First-principles data

Formula  Space group  Case  Theory  Remark  Result  experimental value
omega-phase Ti  -  ε_biax = +3% in the (10-10) plane  GFN1-xTB (tight binding)  without LO-TO splitting  ω_max(Γ) 280 cm^-1  -
L12 PdCu3  Pm-3m  -1% biaxial strain in the (001) plane  PBEsol  -  wavenumber of the lowest-lying optical phonon at the Brillouin zone centre (negative if imaginary) 151.7 cm^-1  -
Sc2InAl2N5  C2/m  -  PBEsol  -  formation enthalpy -1.27 eV atom⁻¹  -
NaSn3 intermetallic  #221  uniaxially strained by -2.4% along [001]  LDA  -  density of electronic states g(E) within roughly 0.2 eV on either side of the Fermi level 0.407 states/eV per atom; tension-positive uniaxial stress -0.730 GPa  -
zinc manganese sulfide (ZnMnS2)  #160  -  r2SCAN  not the ground state  net magnetization 1.25 μB/atom  -
MnFe2CoNi8 intermetallic  #123  -  PBE  -  lattice parameter along the a axis 3.539 Å; cell length c 10.72 Å; theoretical density 8.600 g/cc; mean nearest-neighbour (NN) spacing 2.493 Å  -
zinc-blende BP  -  ε_biax = +2.4% in the (001) plane  PBE  -  strain-induced change in total energy 15.15 meV per atom; average in-plane stress (σ_xx + σ_yy)/2 (tensile > 0) 8.411 GPa  -
ordered Mg0.5Zn0.5O  #26  uniaxially strained by +2% along [100]  HSE06  -  calculated smallest direct gap 3.818 eV  Mg0.5Zn0.5O (alloy, P63mc): band gap = 4.5 eV (film)
cubic O2Ti  #225  -  GFN1-xTB (tight binding)  -  calculated smallest direct gap 0.562 eV  O2Ti (anatase, I41/amd): smallest direct gap = 3.98 eV (experiment quoted from earlier work)
sodium bismuth fluoride (NaBiF4)  #166  -  PBE  -  lattice parameter along the a axis 4.119 Å; cell length c 19.22 Å; theoretical density 5.433 g/cc; mean nearest-neighbour (NN) spacing 2.367 Å  -
bismuth ruthenium oxide (BiRuO3)  #161  applied [0001]–[1-100] shear of +2.25%  SevenNet-l3i5 (machine-learned potential)  -  strain-induced change in total energy 1.118 meV per atom; shearing stress (τ) 1.243 GPa  -
AlAsGa3Sb3  #156  ε_biax = -1% in the (10-10) plane  PBE  -  density of electronic states g(E) within roughly 0.2 eV on either side of the Fermi level 0.039 states/eV per atom; strain-induced change in total energy 2.022 meV per atom; average in-plane stress (σ_xx + σ_yy)/2 (tensile > 0) -1.083 GPa  -
hafnium chromium phosphide (HfCr2P12)  #15  -  PBE  -  cell volume per atom 16.0 Å³ per atom  -
SnSiO4  C2  -2% uniaxial strain along [001]  PBE  -  strain-induced change in total energy 0.906 meV per atom; tension-positive uniaxial stress -0.613 GPa  -
zinc-blende InAs  F-43m  -  PBEsol0  -  calculated E_g 0.70 eV  band gap = 0.42 eV (zinc blende)
indium gallium aluminum phosphide (InGaAlP3)  #156  -  PBEsol  -  aggregate shear-wave velocity V_S 3.305 km s⁻¹; θ_D from elastic constants 391.4 K  -
cubic perovskite BaBiO3  -  -  PBE  -  formation enthalpy -1.80 eV atom⁻¹  -
rubidium nickel telluride (Rb2NiTe2)  #71  applied [100]–[010] shear of +3%  PBE  -  wavenumber of the lowest-lying optical phonon at the Brillouin zone centre (negative if imaginary) 38.79 cm^-1  -
CSiTaZr  #160  external pressure of 16 GPa  PET-OMAD-S (machine-learned potential)  -  cell volume per atom 13.5 Å³ per atom  -
Ga4Al2P5Sb  Pm  -  LAK  -  calculated smallest direct gap 1.269 eV  -
Ba2VRuO6  Fmmm  -  r2SCAN  -  net magnetization 0.00 μB/atom  -
Al3GaMgO8Zn  #160  ε_biax = -0.8% in the (0001) plane  PBE  -  calculated smallest direct gap 4.012 eV  -
sodium lithium zinc sulfide (NaLiZnS2)  #119  -  PBEsol  -  formation enthalpy -1.03 eV atom⁻¹  -
Au3Bi  Pmmn  -  r2SCAN  -  theoretical density 15.80 g/cc; mean nearest-neighbour (NN) spacing 2.888 Å; lattice parameter along the a axis 4.579 Å; lattice constant b 5.917 Å; cell length c 6.205 Å; average distance from the Bi site to its 12 nearest neighbors 3.220 Å  -